Computed values

| Compound | Space group | Theory | Result | experiment |
|---|---|---|---|---|
| NbReS2Br2 | Imm2 | HSE06 hybrid DFT | theoretical E$_{g}$^dir 0.99 eV | - |
| PrMg$_{5}$Pt$_{4}$ | Amm2, no. 38 | r2SCAN meta-GGA | E$_{f}$ -0.75 eV/atom | - |
| Ti$_{3}$Os$_{2}$Cu$_{4}$ | I4/mmm, no. 139 | GGA-PBE | magnetic moment per atom 0.00 Bohr magnetons per atom | - |
| calcium manganite | Imma, no. 74 | r2SCAN+U | average volume per atom 10.3 Å³/atom | - |
| Ba$_{2}$ZrTcO$_{6}$ | I4/mcm, no. 140 | r2SCAN meta-GGA | magnetic moment per atom 0.00 Bohr magnetons per atom | - |
| Ac$_{3}$BiFe$_{4}$O$_{12}$ | Pm, no. 6 | r2SCAN linear response, Monte Carlo | linear-response Néel temperature T$_{N}$ 685 K | - |
| antimony sulfoiodide | Pnma, no. 62 | HSE06 hybrid DFT | theoretical E$_{g}$^dir 2.17 eV | smallest direct gap 1.88 eV (paraelectric, along c, 298 K, E parallel to c, absorption edge) |
| NaTcO(PO$_{4}$) | Pna2$_{1}$, no. 33 | r2SCAN meta-GGA | density 3.92 g/cm³; cohesive energy per atom 5.17 eV/atom | - |
| CsCuCrF$_{6}$ | Imma, no. 74 | r2SCAN+rVV10 | transport spin polarization for the optimal current direction 0.0 %; maximum altermagnetic spin splitting 0.00 eV; average altermagnetic spin splitting 0.000 eV | - |
| CsFe$_{2}$F$_{7}$ | P4/mmm, no. 123 | r2SCAN+U fit to orders, Monte Carlo | T_N (fit to magnetic configurations) 296 K | - |
| KYbLuF$_{6}$ | P$\bar{6}$, no. 174 | the Hubbard-I limit (on PBEsol, with multiplets scaled to measurement) | valence state of the f-block ion (Hubbard-I limit) 2 | - |
| TiFeBe$_{4}$ | P$\bar{3}$m1, no. 164 | r2SCAN meta-GGA | shear elastic modulus 128 GPa; modulus of elasticity 290 GPa | - |
| LiAu$_{3}$S$_{2}$ | R$\bar{3}$m, no. 166 | r2SCAN+rVV10 | average volume per atom 23.2 Å³/atom | - |
| Mn$_{4}$Si$_{3}$S | R3, no. 146 | GGA-PBE | maximum local magnetic moment 0.63 Bohr magnetons; magnetisation μ$_{0M}$ 0.25 T; magnitude of the spin polarisation P at the Fermi energy 97 %; energetic preference for ferromagnetism over the lowest-lying alternative ordering 0.0 meV per magnetic atom | - |
| MgPtSn$_{2}$ | Fm$\bar{3}$m, no. 225 | r2SCAN meta-GGA | E$_{f}$ -0.09 eV/atom | - |
| SrOs$_{2}$B$_{2}$ | I4/mmm, no. 139 | r2SCAN meta-GGA | average volume per atom 17.1 Å³/atom | - |
| RbWMo$_{2}$S$_{3}$ | P2$_{1}$/m, no. 11 | r2SCAN+rVV10 | density 6.04 g/cm³; E$_{hull}$ (compound itself excluded from the hull) 20 meV/atom; cohesive energy per atom 5.22 eV/atom; total DOS at the Fermi energy 0.03 per eV per atom | - |
| CdBeTe2 | I-42d | r2SCAN meta-GGA | magnetic moment per atom 0.00 Bohr magnetons per atom | - |
| orthorhombic calcium metatantalate | - | DD-r2SCANH with spin-orbit coupling | theoretical VBM–CBM gap 5.93 eV | CaTa2O6 (phase not stated): band gap 4.0 eV |
| ZrOS | P213 | HSE06 hybrid DFT | theoretical E$_{g}$^dir 4.26 eV; density 5.00 g/cm³; E$_{hull}$ (compound itself excluded from the hull) -21 meV/atom | density 4.87 g/cm³ (cubic) |
| cesium hexafluoroniobate | Fm$\bar{3}$m, no. 225 | r2SCAN meta-GGA | density 2.36 g/cm³; E$_{hull}$ (compound itself excluded from the hull) 35 meV/atom; cohesive energy per atom 4.94 eV/atom | - |
| TaNiIr | P21/m | r2SCAN meta-GGA | average volume per atom 14.4 Å³/atom | - |
| VNi$_{8}$ | I4/mmm, no. 139 | GGA-PBE | B$_{0}$ 206 GPa | - |
| Rh2FeGa | I4/mmm | r2SCAN meta-GGA | average volume per atom 13.4 Å³/atom | - |